Calculated properties

According to DFT-PBEsol, Mg2AlBiO6 (space group R3) (remark: without LO-TO splitting) has a highest phonon wavenumber at q = 0 (without LO–TO splitting) of 634 1/cm. According to DFT-PBEsol, delafossite copper aluminum oxide (space group R-3m, No. 166) has an average volume per atom of 9.9 Å3/atom. In experiments on CuAlO2 (R-3m), the volume is 10.04 Å³/atom (diffraction). According to DFT-PBEsol, Mn4Pd3Ni (space group P4/mmm) has an average volume per atom of 13.8 Å3/atom. According to hybrid DFT (HSE06), gold diantimonide (space group Pnnm, No. 58) (remark: without LO-TO splitting) has a highest phonon wavenumber at q = 0 (without LO–TO splitting) of 164 1/cm. According to rVV10, intermetallic TaW3Ru2 (space group Cmmm, No. 65) (remark: doubtful: it includes the strain energy of another functional's geometry) has a ΔE_f of 0.08 eV/atom. At the vdW-DF3-opt2 level, Ba2H2S (space group I4/mmm, No. 139) shows an average volume per atom of 22.4 Å3/atom. At the hybrid DFT (HSE06) level, the barium lanthanum silver fluoride Ba2LaAgF8 (space group I4/mmm, No. 139) shows a calculated electronic band gap of 5.55 eV. At the PBEsol+SOC level, CoRh2Au (space group I-4m2) shows a DOS within ~0.2 eV of E_F of 1.724 states/eV per atom, a maximum local spin moment of 1.932 μ_B and a largest orbital moment magnitude on any atom of 0.121 μ_B.